Simulation summary

Q: What does HSE06 give for CuRhZr4 (Cmmm)?
A: The DOS within ~0.2 eV of E_F is 0.438 states/eV per atom, the VRH shear modulus G is 54.82 GPa, the Hill-averaged Young's modulus is 144.2 GPa, the Poisson's ratio (Voigt–Reuss–Hill average) is 0.315, the longitudinal wave speed c_L in a polycrystal is 5.155 km s⁻¹ and the aggregate shear-wave velocity V_S is 2.679 km s⁻¹.

Task: estimate the SevenNet-l3i5 (machine-learned potential) result for RuNi3Mn2Sc2 (Fmmm).
Answer: lowest ω_opt(Γ) (< 0 if imaginary) -68.56 cm-1

Task: estimate the revTPSS result for RbRhSe2 (R-3m).
Answer: conduction-band effective mass 0.29 m₀

Q: What does mBEEF give for NbRb2SeBr3F2 (Fmm2) (remark: doubtful)?
A: The orientationally averaged effective hole mass (harmonic average) is 1.574 m₀.

Q: What does HSE06 give for CdZn2Se2Te (P3m1)?
A: The calculated VBM–CBM gap is 0.75 eV.

Task: estimate the PBEsol result for BaRbSb (P4/nmm).
Answer: conduction-band effective mass 0.26 m₀

Task: estimate the rev-vdW-DF2 result for monoclinic NbTe2 (C2/m).
Answer: DOS within ~0.4 eV of E_F 0.456 states/eV per atom

Task: estimate the PBEsol result for TaCu2Al (Fm-3m) (remark: doubtful).
Answer: DOS within ~0.2 eV of E_F 0.577 states/eV per atom

Task: estimate the PBEsol result for AgK4RbSb2 (R-3m) (remark: doubtful).
Answer: average ε_∞ 6.887 and long-wavelength refractive index n_∞ averaged over polarisation directions 2.624

In the lab, unstrained In2S3 (R-3c) shows a volume of 21.83 Å³/atom (diffraction).
Q: What does r2SCAN give for In2S3 (C2/m) (+2% (001) biaxial strain)?
A: The V/N is 23.9 A^3/atom.

Task: estimate the PBEsol+DMFT result for CuMnAs (P4/nmm) (-3% biaxial strain in the (001) plane) (remark: not the ground state).
Answer: maximum PM-phase persistent d-shell moment 2.551 Bohr magnetons and maximum short-time (τ = 0) d-shell moment 2.955 Bohr magnetons

Task: estimate the WC result for gamma-Ge3N4 (under uniaxial strain of -1.5% in the [111] direction).
Answer: calculated VBM–CBM gap 1.98 eV

Task: estimate the r2SCAN result for Au5Cr (Cmmm).
Answer: net spin moment 0.00 μB per atom

Task: estimate the HSE06 result for Mn6CrVNb4 (I4/mmm).
Answer: DOS within ~0.4 eV of E_F 0.388 states/eV per atom and highest zone-center phonon frequency of the computed cell 330.4 cm-1

Task: estimate the r2SCAN+SOC result for Al2CdZn2 (I4/mmm).
Answer: enthalpy of formation 0.12 eV atom⁻¹

Task: estimate the MS-PBEl result for NiCuCoAl (Pmmm).
Answer: V/N 11.4 A^3/atom

Task: estimate the r2SCAN result for CdCu2GeS3Se (Cm).
Answer: orientationally averaged effective hole mass (harmonic average) 0.304 m₀ and highest zone-center phonon frequency of the computed cell 363.8 cm-1

Task: estimate the PBEsol result for Ta2WTi (F-43m).
Answer: calculated VBM–CBM gap 0.00 eV

Task: estimate the CAM-B3LYP result for RbSrH2F (P4/mmm).
Answer: calculated minimum vertical band gap 6.811 eV, VRH shear modulus G 16.95 GPa, Hill-averaged Young's modulus 41.83 GPa, elastic stiffness coefficient c11 47.53 GPa, elastic stiffness coefficient c12 6.10 GPa and elastic stiffness coefficient c13 11.62 GPa

Task: estimate the HSE06 result for MgBaO2 (P4/nmm).
Answer: calculated minimum vertical band gap 4.364 eV

Q: What does HSE06 give for Cu3ScS4 (Cmmm)?
A: The V/N is 15.9 A^3/atom.

Task: estimate the HSE06 result for In3Ga2P3As2 (Imm2) (+2% biaxial strain in the (001) plane).
Answer: calculated VBM–CBM gap 1.05 eV

Task: estimate the r2SCAN result for SnMgK2S4 (I-42m).
Answer: lowest ω_opt(Γ) (< 0 if imaginary) 84.19 cm-1, average ε_∞ 4.140, long-wavelength refractive index n_∞ averaged over polarisation directions 2.035 and birefringence Δn (n_e − n_o) 0.148

Q: What does optB88-vdW give for Tl2Li3Br5 (C2/m)?
A: The V/N is 27.6 A^3/atom.